DFT results

Compound, Space group, Case, expt., Functional, Remark, Result
tetragonal AlCuSiSe4, I-4, -1.5% (001) biaxial strain, -, DFT-LDA, -, volume 22 Å³ per atom
monoclinic stannic chloride, C2/c, -, -, PET-OMat-S+D3(BJ) (machine-learned potential), -, formation energy -1.2 eV per atom
hexagonal Ag3Pd2Eu, P6_322, -, -, PBE+U, -, lattice constant a 5.184 Å; lattice constant c 9.977 Å
rhombohedral Bi2MnSe2Te2, R3m, +2% (0001) biaxial strain, -, rev-vdW-DF2, -, lattice constant a 4.279 Å; lattice constant c 38.70 Å; density 7.192 g/cm³; mean distance to the nearest neighbour 2.907 Å; shortest distance from Te to its first shell of neighbours 2.941 Å; longest distance from Te to its first shell of neighbours 3.261 Å
monoclinic Fe2Mn, C2/m, under uniaxial strain of +2.4% in the [001] direction, -, MEAM (force field), -, "energy relative to the unstrained cell 2.355 meV/atom; uniaxial stress, positive in tension 2.409 GPa"
trigonal ZrHfS2Se2, P-3m1, -, -, HSE06@PBE, -, theoretical smallest direct gap 1.739 eV
trigonal Al2LuYO6, P-3m1, -, -, r²SCAN, doubtful: it includes the strain energy of another functional's geometry, formation energy -3.6 eV per atom
monoclinic ordered Ge2.5Si0.5N4, Pm, "under uniaxial strain of +1% in the [010] direction, other dimensions fixed", -, GGA-PBEsol, doubtful, hole mass (harmonic mean over directions) 1.606 m_e
rhombohedral ordered Ga0.5Al0.5N, R3m, +3% (0001) biaxial strain, -, GGA-PBE, -, electron effective mass 0.19 electron masses
NbW2SnSi5, Cm, -, -, r²SCAN, -, formation energy -0.2 eV per atom
W2RhCo5, Amm2, "+3% biaxial strain in the (100) plane, other dimensions held", -, GGA-PBEsol, -, magnetic moment 0.2 μB per atom
Al2AsSb, P3m1, -, -, DFT-LDA, -, elastic constant C33 132.0 GPa; elastic constant C44 26.10 GPa; Poisson's ratio (Hill average) 0.280; Vickers hardness (empirical estimate) 4.950 GPa; longitudinal speed of sound in a polycrystal 5.130 km/s; transverse speed of sound in a polycrystal 2.837 km/s
orthorhombic MoWSSe3, Pmn2_1, +0.5% (010) biaxial strain, -, PET-MAD-S 1.6+D3(BJ) (machine-learned potential), -, volume 20 Å³ per atom
tetragonal AuNi7, P4/mmm, -, -, EAM (force field), -, lowest optical phonon at the zone centre (negative if imaginary) 102.8 cm⁻¹
monoclinic Ti2ZrHfSi8, Cm, at 8 GPa, -, PET-MAD-S 1.6 (machine-learned potential), -, volume 14 Å³ per atom
tetragonal SnCuO2, P4mm, -, -, DFT-LDA, -, volume 15 Å³ per atom
tetragonal OsMnCrZr, I-4m2, -, -, DFT-LDA, doubtful: it includes the strain energy of another functional's geometry, formation energy 0.1 eV per atom
Ga3InO6, R3, -, -, GGA-PBE, -, formation energy -1.7 eV per atom
Tl3AsSe2S, Cm, -0.8% uniaxial strain along [001], -, PBE0@PBE, -, theoretical smallest direct gap 2.115 eV
trigonal SnPdNiIn, P3m1, -, -, GGA-PBEsol, -, density of states within about 0.2 eV of the Fermi level 0.515 states/eV per atom; mean Fermi velocity 5.712 10⁵ m/s
tetragonal GeInGaS4, I-4m2, -, -, PET-MAD-S 1.6 (machine-learned potential), without LO-TO splitting, highest zone-center phonon 329 cm⁻¹
rhombohedral GaInPAs, R3m, +2.4% (0001) biaxial strain, -, PBE+D3(BJ), -, "energy relative to the unstrained cell 11.10 meV/atom; mean in-plane stress, positive in tension 2.825 GPa"
cubic PtReSb, F-43m, in the MnPtSb lattice, -, AM05, -, magnetic moment 0.4 μB per atom
simple hexagonal elemental tin, -, -, -, TPSS, -, density of states within about 0.4 eV of the Fermi level 0.517 states/eV per atom
rhombohedral ordered PbS0.6Te0.4, R-3m, +1.6% (0001) biaxial strain, -, GGA-PBEsol, -, lattice constant a 4.394 Å; lattice constant c 51.95 Å; density 7.957 g/cm³; mean distance to the nearest neighbour 3.030 Å; shortest distance from Te to its first shell of neighbours 3.201 Å; longest distance from Te to its first shell of neighbours 3.204 Å
hP12-tungsten diboride, -, at 8 GPa, -, rev-vdW-DF2, -, density of states within about 0.4 eV of the Fermi level 0.269 states/eV per atom
bcc gold, -, -, -, SCAN, -, density of states within about 0.2 eV of the Fermi level 0.273 states/eV per atom; mean Fermi velocity 14.64 10⁵ m/s; elastic constant C11 164.9 GPa; elastic constant C12 169.9 GPa; elastic constant C44 60.00 GPa
AgCu3In2, Amm2, +2.4% biaxial strain in the (001) plane, -, PW91, -, density of states within about 0.2 eV of the Fermi level 0.269 states/eV per atom
PdPt3Se3Te, Pm, -, -, GGA-PBEsol, without LO-TO splitting, highest zone-center phonon 267 cm⁻¹
hexagonal WPBr, P-6m2, at 1 GPa, -, DFT-LDA, -, theoretical band gap 0.0 eV
2H-tungsten(IV) selenide, -, -1% (0001) biaxial strain, unstrained WSe2 (P63/mmc): highest zone-centre phonon 310 cm⁻¹ (resonant Raman scattering), PET-OMat-S+D3(BJ) (machine-learned potential), without LO-TO splitting, highest zone-center phonon 307 cm⁻¹
β-quartz silicon(IV) oxide, -, under uniaxial strain of +0.5% in the [0001] direction, unstrained SiO2 (P6222): volume 13.23 Å³/atom (diffraction), PET-OMat-S (machine-learned potential), -, volume 14 Å³ per atom